Simulation summary

TaIrSi2 (Pmn21), (010) surface, 11.2 Å film by GGA-PBE => surface energy σ 1.68 J/m2
body-centered cubic Ta, (110) surface, 7.0 Å thick by GGA-PBEsol => average nearest-neighbor distance ⟨d_NN⟩ 2.782 Å, film thickness measured between the outermost atomic centers 4.493 Å, smallest interatomic separation 2.782 Å
Cu₆Hg₃As₄S₁₂ (R3), neutral V(As) (site 2 of 2), relative to the pure elements, supercell of 25 atoms by SevenNet-l3i5 (machine-learned potential) => ΔE_f 1.41 eV
InS (R3m) by r2SCAN+rVV10 => V/N 26.3 Å³/atom [experiment: InS (Pnnm): volume = 23.29 Å³/atom (diffraction)]